HSE06 hybrid DFT run on KBa3VAs4 in P-43n finished: calculated VBM–CBM gap = 1.34 eV
r²SCAN+rVV10 run on monoclinic Si3C13 in P2, monoclinic finished: incompressibility = 221 GPa
r2SCAN meta-GGA run on cubic CaAuSn in F-43m, cubic, (310)-oriented surface finished: workfunction = 3.47 eV
r²SCAN0 run on post-perovskite Al2O3 finished: mean atomic volume = 8.0 A^3/atom [lab value: Al2O3 (R-3c): volume = 8.50 Å³/atom (diffraction)]
r²SCAN+rVV10 run on monoclinic PbHgS in P21/m, monoclinic finished: E_f = -0.30 eV per atom
r2SCAN meta-GGA run on tetragonal Ba2Pd in I41/amd, tetragonal finished: hyperbolic window width ΔE = 0.00 eV, chroma C* = 20, perceptual lightness L* = 72, color coordinate a* = -5, CIE b* = 19, lowest principal plasma energy = 2.00 eV
r2SCAN meta-GGA run on LBO (LiB3O5) finished: magnetic moment = 0.00 μB/atom
r²SCANh run on orthorhombic Sr2WO5 in Pnma, orthorhombic (remark: without LO-TO splitting) finished: highest Γ-point phonon frequency = 889 1/cm